First-principles data

* ordered MgSe0.75S0.25 (Pm-3m, #221): r2SCAN+rVV10 G 50 GPa, E-modulus 122 GPa
* Mg3O12S2Se (Pnma, #62): r2SCAN meta-GGA ρ 3.21 g/cm^3, energy relative to the most stable decomposition products 10 meV/atom, E_coh per atom 4.57 eV/atom
* CGeLa3 (Pnma, #62): r2SCAN meta-GGA (remark: the magnetic order is undecided) net spin moment 0.12 μB/atom
* Sc4Te5 (I4/m, #87): r2SCAN meta-GGA ΔHf -1.39 eV/atom
* Ir2SSnTe2 (Pm, #6): r2SCAN+rVV10 volume per atom 21.3 A^3/atom
* K9Sb3H5Br (P1): HSE06 hybrid DFT calculated direct gap Eg^dir 2.63 eV, calculated energy gap including spin-orbit interaction 2.49 eV
* CoGe2Mn2Ni (P21/m, #11), neutral Co-site vacancy, Co-rich growth conditions: r2SCAN meta-GGA ΔEf 0.82 eV
* YIr(CN)4 (I4/m): r2SCAN+rVV10 G 18 GPa, E-modulus 41 GPa
* Zr3Ge2AsSeS2 (Pmmn): r2SCAN meta-GGA volume per atom 18.5 A^3/atom
* BHf5N3 (P3m1, #156): r2SCAN meta-GGA Wulff-shape surface energy Σγ_hkl A_hkl/ΣA_hkl 1.76 J m⁻², proportion of the equilibrium particle surface occupied by the dominant facet type 96 %, Wulff shape flatness 1, elongation of the Wulff shape 1.07, ECS sphericity 0.82, nanoparticle formation energy (size 5 nm) -1.253 eV/atom
* CsCl-type ruthenium monoaluminide: r2SCAN meta-GGA ρ(300 K) 6.8 μΩ·cm; vs observed: resistivity 14.3 μΩ cm (polycrystal, 300 K, van der Pauw)
* Hf9N12Sc (P2/m, #10): r2SCAN meta-GGA volume per atom 12.5 A^3/atom
* KO3RbSe (P-3m1, #164), N-for-O substitution: r2SCAN, against HSE06's band edges donor ionisation energy (EC − ED) 4.81 eV, depth of the deepest CTL from the closest band edge 2.73 eV, acceptor ionisation energy (EA − EV) 2.73 eV
* C7Hf4Sc4 (P2/m, #10): r2SCAN meta-GGA ΔHf -0.83 eV/atom
* Ag2Au3Ba (P6/mmm, #191): DFT-LDA G 30 GPa, E-modulus 82 GPa
* Ga6N6OZn (P63, #173), (11-20) face: r2SCAN meta-GGA valence band maximum below the vacuum level 5.79 eV
* CsBaCa2Sb2 (P4/nmm): r2SCAN+rVV10 ΔHf -1.01 eV/atom
* Bi12O36Sc10SrZr (P1, #1): r2SCANh net spin moment 0.00 μB/atom
* ikunolite (Bi4S3): r2SCAN+rVV10 calculated energy gap 0.00 eV
* Zn8Be8TiGe15N32 (P-4): B3LYP net spin moment 0.00 μB/atom
* Bi3Cs6F20K (Fmm2, #42): r2SCAN+rVV10 volume per atom 22.1 A^3/atom
* Cu7O12Y (Im-3, #204): r2SCAN meta-GGA calculated direct gap Eg^dir 0.66 eV
* Ag24F48LiSr7 (Cmm2, #35): HSE06 hybrid DFT calculated energy gap 0.43 eV
* Ba2O7Ra2 (Pmma, #51), (401) face: r2SCAN+rVV10 (remark: the crystal distorts in a learned potential) E_vac − E_VBM (semilocal DFT) 3.68 eV, semilocal electron affinity χ = E_vac − EC 0.73 eV